DFT results

MAX-phase Mo2GaC, neutral gallium-site vacancy (V_Ga), 32-atom cell / r²SCAN / density of states within about 0.4 eV of the Fermi level: 0.536 states/eV per atom
TiTa2NbC4 in Cmmm, orthorhombic, boron atom occupying a carbon lattice site (B_C) (next to 1 Nb, 4 Ta and 1 Ti), 6.25% B / GGA-PBEsol / density of states within about 0.4 eV of the Fermi level: 0.315 states/eV per atom
Pb4S2SeTe in R3m, neutral Se-on-Te antisite, 32-atom cell, from the pure elements / optB88-vdW (remark: doubtful: it includes the strain energy of another functional's geometry) / formation energy: -0.47 eV
AlAs, (1 1 0) surface plane, 4.1 Å film / PBE+D4 / electron affinity: 3.78 eV; vs experimental value: AlAs (zincblende, F-43m): electron affinity 3.5 eV (298 K)
NbZrO4 in P-4m2, tetragonal / GGA-PBEsol / lattice constant a: 3.558 Å / lattice constant c: 5.060 Å / density: 6.432 g/cm³ / mean distance to the nearest neighbour: 2.058 Å / mean distance from Zr to its 4 nearest neighbours: 2.075 Å
tetragonal zircon BiVO4 in I41/amd, (110) surface, 5.2 Å film / GGA-PBE / electron affinity: 4.55 eV
YLuSi2O7 in C2 / GGA-PBEsol / hole mass (harmonic mean over directions): 2.569 m_e
InAlPSb in R3m / PET-OMAD-S (machine-learned potential) / volume: 26.8 Å³ per atom
NbWS2Se2 in P-6m2, hexagonal, neutral sulfur-site vacancy (V_S), 24-atom cell / GFN1-xTB (tight binding) (remark: doubtful: it relaxed to a cell whose proportions differ from the given one's by over 8%) / density of states within about 0.4 eV of the Fermi level: 0.507 states/eV per atom
Mo3SeS5, sheet / PET-OMat-S (machine-learned potential) / formation energy: -0.86 eV per atom
MgZn5O6 in Cm, monoclinic / r²SCAN / formation energy: -1.84 eV per atom
Hf3CoNiSi3 in Cmc2_1, orthorhombic / SevenNet-l3i5 (machine-learned potential) / transverse speed of sound in a polycrystal: 2.611 km/s / elastic Debye temperature: 351.5 K
β-MoTe2, free-standing 2D crystal, 1 layer / PBE+D3(BJ) (remark: doubtful) / density of states within about 0.2 eV of the Fermi level: 0.258 states/eV per atom
CsCl-type TiFe, (1 1 0) surface plane, 8.2 Å film / r²SCAN (remark: doubtful) / work function: 4.57 eV
RuO2 in P4_2/mnm, tetragonal / GGA-PBEsol / volume: 10.3 Å³ per atom; vs experimental value: volume 10.46 Å³/atom (diffraction)
TiO2-II in Pbcn, orthorhombic, chlorine atom occupying an oxygen lattice site (Cl_O), 1 in 16 / r²SCAN+rVV10 / net spin moment of the cell: 1 μB / largest spin moment on one atom: 0.294 μB
TiS, (10-10) slab, about 8 Å thick / GGA-PBE / work function: 3.89 eV
FeCoNi in Imm2, orthorhombic / GGA-PBE / density of states within about 0.2 eV of the Fermi level: 1.071 states/eV per atom / mean Fermi velocity: 2.553 10⁵ m/s / spin polarisation near the Fermi level: -71.62 % / largest spin moment on one atom: 2.538 μB
NaCu7O4 in C2/m, monoclinic / HSE03 / computed widest gap near the Fermi level: 2.095 eV / computed gap between filled and empty levels: 2.095 eV
L10 PtPd in P4/mmm, neutral Pd vacancy, under -0.75% of biaxial strain in the (001) plane, 32-atom cell / GGA-PBE / mean outward shift of the defect site's first shell of neighbours: -0.057 Å / largest shift of a host atom: 0.088 Å
ordered Mg0.25Zn0.75O in Amm2, orthorhombic / LDA / lattice constant a: 3.231 Å / lattice constant b: 7.700 Å / lattice constant c: 7.690 Å
ZrSnTe4 in P2/m, monoclinic, free-standing 2D crystal, 1 layer / PBE+D3(BJ) / density of states within about 0.2 eV of the Fermi level: 0.333 states/eV per atom
ordered TiSi0.5Ge0.5 in P2_1/m, monoclinic, neutral titanium-site vacancy (V_Ti) (site 2 of 4), 32-atom cell / r²SCAN / density of states within about 0.4 eV of the Fermi level: 0.473 states/eV per atom
TiH2, (101) slab, about 8 Å thick / r²SCAN / work function: 4.05 eV
MgNi2Ga in Fm-3m, cubic, (1 1 0) surface plane, 4.1 Å film / MACE-MPA-0 (machine-learned potential) / surface energy: 1.04 J/m²
Si3C2Ge in C2 / SevenNet-0 (machine-learned potential) / volume: 13.3 Å³ per atom
AuIn2, (111) slab, about 11 Å thick, with Al for the outermost In / GGA-PBEsol / computed band gap: 0.00 eV
KSrCO3F in P-6m2, hexagonal, (11-20) surface plane, 7.8 Å film / GGA-PBEsol / electron affinity: 1.82 eV
GeSiN2O in P2_1, monoclinic, (1 0 0) surface plane, 19.2 Å film / GGA-PBEsol / electron affinity: 3.76 eV
ordered Sc0.5Al0.5N in P-6m2, hexagonal, (11-20) surface plane, 7.0 Å film / HSE / computed smallest direct gap: 2.071 eV
Nb3RuN4 in P3m1, trigonal, tin atom occupying a niobium lattice site (Sn_Nb) (site 1 of 3), under -0.75% of biaxial strain in the (0001) plane, 8.33% Sn / GGA-PBEsol / lattice constant a: 3.082 Å / lattice constant c: 10.58 Å / mean distance from the doped site to its 6 nearest neighbours: 2.506 Å / change in volume per atom: 4.455 %
ilmenite-type MgSnO3, (0001) surface plane, 13.9 Å film / LDA / mean distance to the nearest neighbour: 1.993 Å / distance between the film's outermost nuclei: 12.20 Å / shortest distance between two atoms: 1.883 Å